Calculated properties

compound & symmetry & system & expt. & method & remark & result \\
\hline
B2 CuPd & Pm-3m & +1% biaxial strain in the (001) plane & - & revPBE & doubtful & electronic DOS in a window of about ±0.2 eV centered on the Fermi energy 0.686 states/eV per atom; average in-plane stress (σ$_{xx}$ + σ$_{yy}$)/2 (tensile > 0) 0.844 GPa \\
BaYMn$_{2}$O$_{5}$ & P4/mmm & -2.4% uniaxial deformation along [001] & unstrained BaYMn2O5 (P4/nmm): ordered moment 2.91 μB (for Mn, powder neutron diffraction) & BLYP & not the ground state & electronic DOS in a window of about ±0.2 eV centered on the Fermi energy 0.303 states/eV per atom; DOS spin polarization near E$_{F}$ -2.38 %; highest spin moment of any atom 3.319 μB \\
Mo$_{2}$SiGe$_{3}$ & Amm2 & - & - & PBE+SOC & - & electronic DOS in a window of about ±0.2 eV centered on the Fermi energy 0.189 states/eV per atom \\
Ba$_{2}$TiRuO$_{6}$ & P4/mmm & - & - & WC & - & electronic DOS in a window of about ±0.2 eV centered on the Fermi energy 0.400 states/eV per atom; highest spin moment of any atom 0.005 μB \\
SnMoSe$_{4}$ & P3m1 & constrained to the SnMoS$_{4}$ lattice & - & rev-vdW-DF2 & - & electronic DOS in a window of about ±0.2 eV centered on the Fermi energy 0.224 states/eV per atom \\
ZrTiNbN$_{3}$ & Imm2 & +1.6% biaxial strain parallel to (001) & - & r2SCAN meta-GGA & - & electronic DOS in a window of about ±0.2 eV centered on the Fermi energy 0.406 states/eV per atom \\
Pb$_{2}$SnGe & P$\bar{4}$m2 & - & - & r2SCAN meta-GGA & - & electronic DOS in a window of about ±0.2 eV centered on the Fermi energy 0.172 states/eV per atom; mean Fermi speed 6.623 10⁵ m/s \\
PbNi$_{3}$SnS$_{2}$ & R$\bar{3}$m & +2.4% biaxial strain parallel to (0001) & - & RPBE & - & electronic DOS in a window of about ±0.2 eV centered on the Fermi energy 0.489 states/eV per atom; strain energy per atom 4.697 meV per atom; average in-plane stress (σ$_{xx}$ + σ$_{yy}$)/2 (tensile > 0) 1.762 GPa \\